Simulation summary

| formula | space group | case | method | remark | result | experiment |
|---|---|---|---|---|---|---|
| rhombohedral ZrNb3C3 | R3m | - | r²SCAN | - | mean atomic volume 13.0 Å³/atom | - |
| orthorhombic Ca3CdO4 | Pmmm | - | vdW-DF2 | - | calculated min. direct gap 2.251 eV | - |
| K3Au3P2 | R-3m | - | GGA-PBEsol | - | B_0 27 GPa | - |
| tetragonal YCoSi | P4/nmm | - | PBEsol+DMFT | - | max. long-lived d moment (PM state) 0.207 Bohr magnetons; maximum equal-time d-shell moment 1.395 Bohr magnetons; mass enhancement factor 1.150 | - |
| monoclinic Tl2ZrCl4IBr | Cm | - | SOGGA | - | average high-frequency dielectric constant 4.328; n_avg (long-wavelength limit, mean over directions) 2.080 | - |
| tetragonal ordered Al0.5In0.5N | P-4m2 | - | PET-OMAD-S (machine-learned potential) | - | Debye temperature Θ_D from the average sound velocity 504.7 K | - |
| Ni2PdS4 | Cmmm | at 6 GPa | LDA | - | density of states within about 0.2 eV of the Fermi energy 0.572 states/eV per atom | - |
| tetragonal Lu3ScS4F4 | I4mm | - | SevenNet-0+D3(BJ) (machine-learned potential) | - | shear sound speed (polycrystalline) 2.571 km/s; Debye temperature Θ_D from the average sound velocity 349.8 K | - |
| cubic AuCu | Pm-3m | - | LAK | - | mean atomic volume 15.7 Å³/atom | AuCu (P4/mmm): volume 14.39 Å³/atom (diffraction) |
| monoclinic AlIn3P3Sb | Pm | uniaxial strain ε = -1.2% along [100] | r²SCAN | - | lattice constant a 5.874 Å; b lattice parameter 4.214 Å; lattice parameter c 8.494 Å; calculated density 4.630 g/cm³; avg. NN distance r_NN 2.505 Å; distance from indium to the closest atom in its first coordination shell 2.552 Å | - |
| BeCuF4 | P21/c | - | r²SCAN | - | lowest optical phonon frequency at Γ (imaginary shown as negative) -336.9 1/cm | - |
| stannite Cu2ZnSnSe4 | - | ε_biax = +2% in the (110) plane | GGA-PBEsol | - | mean atomic volume 23.2 Å³/atom | unstrained Cu2ZnSnSe4 (I-42m): volume 22.93 Å³/atom (diffraction) |
| rhombohedral KLaTe2 | R3m | - | WC | - | m_e* 0.61 m_0 | - |
| orthorhombic CoNiAgIr | Pmm2 | uniaxial strain ε = +0.5% along [010] | MS-PBEl | - | mean atomic volume 13.6 Å³/atom | - |
| orthorhombic Sr2SiO4 | Fddd | - | r²SCAN | - | mean atomic volume 15.1 Å³/atom | - |
| CuSi2P3 | Imm2 | - | GGA-PBEsol | - | mean atomic volume 17.7 Å³/atom | - |
| orthorhombic ordered PbS0.6Se0.4 | Immm | - | HSE06 | - | calculated min. direct gap 0.674 eV | - |
| B2NP | P-4m2 | -1.5% biaxial strain in the (110) plane | HSE06 | - | calculated E_gap 2.00 eV | - |
| W2N | P63/mmc | -0.8% biaxial strain in the (0001) plane | HSE06 | without LO-TO splitting | highest Γ-point phonon frequency 610 1/cm | - |
| KCaI3 | Cmcm | - | GGA-PBEsol | - | highest zone-center phonon frequency of the computed cell 192.8 1/cm | - |
| monoclinic CaV2O6 | C2/m | - | vdW-DF2 | - | mean atomic volume 15.0 Å³/atom | - |
| Nb2Ta2CN2 | Imm2 | - | LDA | - | calculated E_gap 0.00 eV | - |
| tetragonal AuInGa2 | P4/mmm | using the AuInSn2 cell parameters | GGA-PBEsol | - | density of states within about 0.2 eV of the Fermi energy 0.468 states/eV per atom; unscreened plasma energy averaged over polarisation directions 7.230 eV; unscreened plasma energy in the basal plane 7.338 eV; Drude ħω_p (c-axis component) 7.009 eV; directionally averaged resistivity–mean free path product 10.13 10⁻¹⁶ Ω m²; ρλ perpendicular to the c-axis 9.787 10⁻¹⁶ Ω m² | - |
| orthorhombic Sn2Si2CGe3 | Pmm2 | - | GGA-PBEsol | - | density of states within about 0.2 eV of the Fermi energy 0.155 states/eV per atom; Hill-averaged shear modulus G_H 39.32 GPa; E_Hill 101.0 GPa; isotropic Poisson ratio (VRH) 0.284; empirical-model Hv 5.937 GPa; speed of sound (longitudinal, polycrystalline) 5.044 km/s | - |